- cubic Ag$_{2}$CoBi in No. 225: r2SCAN maximum site-projected spin moment 1.975 μB
- beta-Si$_{3}$N$_{4}$, -2.4% biaxial strain parallel to (0001): PBEsol E(ε) − E(0) 20.98 meV/atom, direction-averaged in-plane stress σ$_{ip}$ (positive for tension) -13.63 GPa
- hexagonal SnC in No. 186, -1.6% strain applied along the [1$\bar{1}$00] axis: PBEsol cell length a 3.513 Å, unit cell dimension c 11.64 Å, mass density 6.908 g/cm3, average nearest-neighbor distance ⟨d$_{NN}$⟩ 2.161 Å, shortest bond length from C to its first coordination sphere 2.160 Å, longest C–neighbour distance in the first coordination sphere 2.179 Å
- wurtzite-derived MgGeN$_{2}$, -2.25% biaxial (001) strain at constant perpendicular cell length: HSE06@PBE theoretical electronic band gap 4.26 eV; vs lab value: MgGeN2 (Pna21): band gap 4.28 eV (film, optical transmittance)
- orthorhombic MgZnF$_{4}$ in No. 65: LDA cell volume per atom 10.7 A^3/atom
- rhombohedral TiVSi in No. 160, under an applied pressure of 6 GPa: r2SCAN cell volume per atom 15.0 A^3/atom
- hexagonal Ga$_{2}$TeSe in No. 187, +1.6% strain along [1$\bar{1}$00], no Poisson relaxation: PBE+D3(BJ) lowest zone-center optical phonon frequency (negative if imaginary) 19.30 cm⁻¹
- orthorhombic HfTiO$_{4}$ in No. 18: PBEsol ε$_{s}$ 54.7; vs lab value: HfTiO4 (Pbcn): static permittivity 33.3 (ceramic, quenched (high) form)
- Ba2ZrPbO6 in P4/mmm: PBE (remark: doubtful: the gap is so narrow that the bands may be inverted) conduction-band effective mass 0.18 m_0
- SnSe2, sheet: MACE-MPA-0 (machine-learned potential) average in-plane Young's modulus Y$_{2D}$ 49.51 N/m
- monoclinic Li$_{3}$Al$_{2}$Bi$_{2}$ in No. 12, constrained to the Li$_{3}$Al$_{2}$Sb$_{2}$ lattice: PBE DOS within ~0.2 eV of E$_{F}$ 0.277 states/eV per atom
- WMoS$_{4}$, isolated sheet, uniaxial strain ε$_{yy}$ = +3%, y in-plane and ⊥ shortest lattice vector: GFN1-xTB (tight binding) E(ε) − E(0) 7.455 meV/atom, σ$_{2D}$ (uniaxial, tensile positive) 2.548 N/m
- Cd4S2TeSe in Amm2: Stillinger-Weber (force field) G$_{VRH}$ 31.29 GPa, VRH Young's modulus 78.70 GPa, maximum zone-centre vibrational frequency of the computational cell 356.4 cm⁻¹, relative energy taking the Pm atomic ordering with 46% unlike-species pairs as zero 10.95 meV/atom, ν$_{H}$ 0.257, isotropic aggregate V$_{P}$ 4.210 km/s
- Ba2TaRuO6 in P4/mmm, -2% uniaxial strain along [100]: r2SCAN unit cell dimension c 8.139 Å, mass density 8.139 g/cm3, average nearest-neighbor distance ⟨d$_{NN}$⟩ 2.143 Å, shortest bond length from Ta to its first coordination sphere 1.963 Å, longest Ta–neighbour distance in the first coordination sphere 2.051 Å, average Poisson strain 0.557 %
- orthorhombic Ti$_{2}$CSi in No. 25: PBEsol formation enthalpy -0.36 eV/atom
- Sc₂SSeTe, two-dimensional (2D) nanosheet: PBEsol average nearest-neighbor distance ⟨d$_{NN}$⟩ 2.628 Å, height difference Δz between the highest and lowest atoms 6.311 Å, cell length a 3.894 Å, avg. 1NN shell distance (Sc site) 2.689 Å